Task: estimate the MACE-MPA-0+D3(BJ) (machine-learned potential) result for orthorhombic AsGa3InP3 in Amm2, no. 38.
Answer: volume 22.3 Å³ per atom

Q: What does LAK give for cubic CoMg in Pm-3m, no. 221?
A: The volume is 16.3 Å³ per atom.
Experiment gives CoMg (Fd-3m) a volume of 15.57 Å³/atom (diffraction).

Task: estimate the GGA-PBEsol result for trigonal GaIn2N3 in P-3m1, no. 164 (uniaxial [0001] strain of -0.75%).
Answer: volume 11.5 Å³ per atom

Q: What does rVV10 give for tetragonal AlNbTa in I4mm, no. 107?
A: The volume is 17.8 Å³ per atom.

Q: What does MS1 give for monoclinic H2La2SSeTe2 in Pm, no. 6?
A: The volume is 27.6 Å³ per atom.

Q: What does GGA-PBEsol give for rhombohedral BaCoF6 in R-3m, no. 166 (remark: doubtful)?
A: The volume is 13.3 Å³ per atom.

Task: estimate the r²SCAN result for In2Ga2N3Sb in R3m (at 8 GPa).
Answer: volume 16.1 Å³ per atom

Task: estimate the Stillinger-Weber (force field) result for monoclinic SSe2Zn3 in Cc, no. 9.
Answer: volume 21.9 Å³ per atom

Task: estimate the PET-OMAD-S (machine-learned potential) result for triclinic Ge3Si4Sn in P1, no. 1.
Answer: volume 22.5 Å³ per atom

Task: estimate the GGA-PBEsol result for orthorhombic In2STe in Pmn2_1, no. 31 (uniaxial [001] strain of +1.2%).
Answer: volume 27.3 Å³ per atom

Task: estimate the rev-vdW-DF2 result for cubic Cd3S4Zn in P-43m, no. 215.
Answer: volume 24.2 Å³ per atom

Task: estimate the rSCAN result for CoNi4Al5 in P4/mmm.
Answer: volume 11.6 Å³ per atom

Task: estimate the AM05 result for Sn2GePb5 in Cmm2.
Answer: volume 37.5 Å³ per atom

Q: What does SevenNet-l3i5 (machine-learned potential) give for orthorhombic C4Si3Ti in Pmm2, no. 25 (under biaxial strain of +0.5% in the (001) plane)?
A: The volume is 11.0 Å³ per atom.

Task: estimate the r²SCAN+rVV10 result for Bi2As2STe5 in R3m.
Answer: volume 29.8 Å³ per atom

Q: What does HSE give for tetragonal As2HfNbSi2 in P4mm, no. 99?
A: The volume is 16.7 Å³ per atom.

Task: estimate the OFR2 result for AgYAl in P63/mmc.
Answer: volume 21.1 Å³ per atom

Task: estimate the GGA-PBEsol result for Ga2Al3As3Sb2 in Imm2 (+3% biaxial strain in the (001) plane).
Answer: volume 25.9 Å³ per atom

Q: What does GGA-PBEsol give for tetragonal Al2AsP in P-4m2, no. 115 (pressurized to 4 GPa)?
A: The volume is 20.7 Å³ per atom.

Q: What does PET-MAD-S 1.6 (machine-learned potential) give for KLuSe2 in P-3m1?
A: The volume is 28.2 Å³ per atom.

Q: What does r²SCAN give for La2ScInN in P4/mmm?
A: The volume is 24.3 Å³ per atom.

Q: What does SevenNet-0 (machine-learned potential) give for AuRhIn2 in P4/mmm?
A: The volume is 18.7 Å³ per atom.

Q: What does GGA-PBEsol give for trigonal Cd2S3TeZn2 in P3m1, no. 156?
A: The volume is 23.9 Å³ per atom.

Task: estimate the SevenNet-l3i5 (machine-learned potential) result for CsRbOsO2F4 in Cm (+3% biaxial strain in the (001) plane).
Answer: volume 19.6 Å³ per atom